DFT results

Within PET-MAD-S 1.6 (machine-learned potential), W2HfSnTe8 (space group C2/m) (remark: without LO-TO splitting) is found to have a maximum zone-center phonon frequency (no LO-TO splitting) of 196 cm-1.
Experiment gives LaAlO3 (R-3c) a static permittivity of 23.4 (single crystal, microwave). rhombohedral perovskite LaAlO3 was studied in DFT (PBEsol), where its static k value equals 26.6.
Experiment gives unstrained Te (A8 (Se type), hexagonal, P3121) a = 4.457, c = 5.927 Å (298 K). Experiment gives unstrained Te (hexagonal-rhombohedral, P3121) a density of 6.24 g/cm³ (293 K). trigonal Te (+2.4% uniaxial strain along [1-100]) was studied in DFT (PBEsol), where its unit-cell edge length a equals 4.369 Å, its lattice parameter c equals 5.907 Å, its density equals 6.604 g/cm³, its average nearest-neighbor distance equals 2.896 Å, its min. Te–1NN distance equals 2.893 Å and its maximum distance from Te to its first-shell neighbors equals 2.901 Å.
Within r2SCAN meta-GGA, TaNbC2 (space group P4/mmm) is found to have a density of states within about 0.2 eV of the Fermi energy of 0.322 states/eV per atom, a mean Fermi speed of 9.058 10⁵ m/s, a shear modulus (VRH average) of 225.8 GPa, an aggregate Young's modulus Y (VRH) of 550.3 GPa, an elastic modulus C11 of 615.4 GPa and an elastic modulus C12 of 223.4 GPa.
Within HSE06@PBE, In2GaAlO6 (space group R3) (+3% biaxial strain in the (11-20) plane, other dimensions held) is found to have a calculated band gap of 3.22 eV.
Within SevenNet-l3i5 (machine-learned potential), HfNb5Ti4Si6 (space group Amm2) is found to have a cell volume per atom of 15.9 Å^3/atom.
HfZrC2 (space group P4/mmm) (-1.2% uniaxial strain along [001]) was studied in PET-MAD-S 1.6 (machine-learned potential), where its cell volume per atom equals 12.7 Å^3/atom.
Ge3C (space group P3m1) was studied in GFN1-xTB (tight binding), where its shear modulus (VRH average) equals 35.85 GPa, its aggregate Young's modulus Y (VRH) equals 95.58 GPa, its elastic modulus C11 equals 133.5 GPa, its elastic modulus C12 equals 78.96 GPa, its elastic modulus C13 equals 60.59 GPa and its elastic modulus C33 equals 198.1 GPa.
Experiment gives HfO2 (P21/c) a smallest direct gap of 5.61 eV (monoclinic, powder, 300 K, diffuse reflectance). monoclinic HfO2 (space group P21/c) was studied in DFT (PBEsol), where its calculated minimum direct band gap equals 4.039 eV.
Pb2CoZnS4 (space group P4/mmm) (at 1 GPa) was studied in DFT (PBEsol), where its net magnetic moment μ equals 0.21 μ_B/atom.
Within PET-OMat-S (machine-learned potential), Cd7ZnS4Te4 (space group R3m) is found to have an elastic modulus C44 of 12.44 GPa.
Within PET-OMAD-S (machine-learned potential), Ag5CuSn2 (space group Pmm2) is found to have a formation enthalpy of -0.01 eV atom⁻¹.
YSc2AlN4 (space group I-4m2) was studied in DFT (PBE), where its density equals 4.599 g/cm³, its average nearest-neighbor distance equals 2.191 Å, its unit-cell edge length a equals 4.590 Å, its lattice parameter c equals 8.973 Å and its ⟨d_NN⟩ (Al site, 6-fold coordination) equals 2.244 Å.
A sheet of SnAsSe3 (+4.8% uniaxial strain in its plane, at right angles to a shortest lattice vector, other dimensions held) was studied in DFT-LDA, where its ionisation energy equals 5.48 eV.
HfZrMo2Si2 (space group Pmc21) (+1.6% biaxial strain in the (001) plane) was studied in r2SCAN meta-GGA, where its maximum distance from Mo to its first-shell neighbors equals 2.754 Å and its relative change in the (001) interplanar spacing equals -1.260 %.
Within r2SCAN meta-GGA, MgZnSi2O6 (space group R3) is found to have an orientationally averaged effective hole mass (harmonic average) of 2.250 m_e.
Within AM05, BaCaFeNbO6 (space group F-43m) (remark: not the ground state) is found to have a net magnetic moment μ of 0.49 μ_B/atom.
Within rev-vdW-DF2, a nanosheet of WS2 (+3% biaxial strain in its plane) is found to have a ΔE vs. the undeformed cell of 24.78 meV atom⁻¹ and an avg. in-plane σ_2D (tension > 0) of 3.833 N/m.
Within DFT (PBE), VHfTaS6 (space group P3m1) (+2% uniaxial strain along [1-100]) is found to have a density of states within about 0.2 eV of the Fermi energy of 0.347 states/eV per atom, a near-E_F spin polarization of 43.41 % and a max. atomic spin moment m_s of 1.435 μB.
MnFeNi6 (space group P4/mmm) was studied in MEAM (force field), where its elastic modulus C44 equals 105.6 GPa.
B2 AuLi was studied in DFT (PBE), where its density equals 11.15 g/cm³, its average nearest-neighbor distance equals 2.701 Å, its unit-cell edge length a equals 3.119 Å and its ⟨d_NN⟩ (Li site, 8-fold coordination) equals 2.701 Å.
Within PET-OMat-S (machine-learned potential), Ba10N5ClBr4 (space group R-3m) is found to have a cell volume per atom of 30.0 Å^3/atom.
Within DFT (PBE), MoTiAgAl6 (space group P2) (at 7.5 GPa) is found to have a density of states within about 0.2 eV of the Fermi energy of 0.671 states/eV per atom.
Within DFT (PBEsol), NbSF2 (space group P4/mmm) (-1.5% biaxial strain in the (001) plane) is found to have a cell volume per atom of 18.7 Å^3/atom.